Computed values

Within PBEsol, FeAl5 (space group P-62m) is found to have a density of 3.749 g/cm³, a mean distance to the nearest neighbour of 2.633 Å, a lattice constant a of 4.704 Å, a lattice constant c of 4.410 Å and a mean distance from the Fe site to its 12 nearest neighbours of 2.687 Å.
InN (space group R3m) was studied in PBEsol, where its volume equals 16 Å³/atom. Experiment gives InN (P63mc) a volume of 15.39 Å³/atom (diffraction).
D019 InTi3 was studied in optB86b-vdW, where its calculated band gap equals 0.0 eV.
Within BEEF-vdW, ZnMn6Ge (space group P-6m2) is found to have a net magnetic moment of 0.9 μB/atom.